- rutile GeO$_2$: SCAN V/N 9.3 Å³ per atom; vs measured: volume = 9.20 Å³/atom (diffraction)
- Sr3O2 (space group P-1): r2SCAN V/N 24.5 Å³ per atom
- monoclinic NiSn$_2$Te$_3$ (space group No. 8): r²SCAN+rVV10 V/N 28.2 Å³ per atom
- monoclinic Ba$_2$GeO$_3$ (space group No. 14): r2SCAN V/N 19.2 Å³ per atom
- TiMoSi2 (space group Pmc21): r2SCAN V/N 14.3 Å³ per atom
- CoPd2ZrO6 (space group P-1): r2SCAN V/N 11.3 Å³ per atom
- BiSbF (space group P21/c): r²SCAN+rVV10 V/N 24.7 Å³ per atom
- triclinic Ag$_3$NiNbO$_5$ (space group No. 2): r²SCAN+U V/N 13.6 Å³ per atom
- trigonal Ca$_2$Nb$_3$W$_3$O$_{18}$ (space group No. 164): r2SCAN V/N 13.4 Å³ per atom
- hexagonal Fe$_9$Si (space group No. 194): r2SCAN V/N 11.8 Å³ per atom
- triclinic Hf$_2$Sn$_4$Nb$_2$O$_{13}$ (space group No. 1): r²SCANh V/N 14.7 Å³ per atom
- monoclinic CuRu$_2$OI$_6$ (space group No. 12): r²SCAN+rVV10 V/N 28.4 Å³ per atom
- monoclinic CoAl$_3$ (space group No. 12): r2SCAN V/N 14.2 Å³ per atom
- trigonal GaMo$_3$N$_5$ (space group No. 157): r2SCAN V/N 10.8 Å³ per atom
- monoclinic Nb$_2$InSn (space group No. 8): r2SCAN V/N 21.3 Å³ per atom
- WO2 (space group Pmna): r²SCAN+U V/N 12.3 Å³ per atom; vs measured: WO2 (P21/c): volume = 11.09 Å³/atom (diffraction)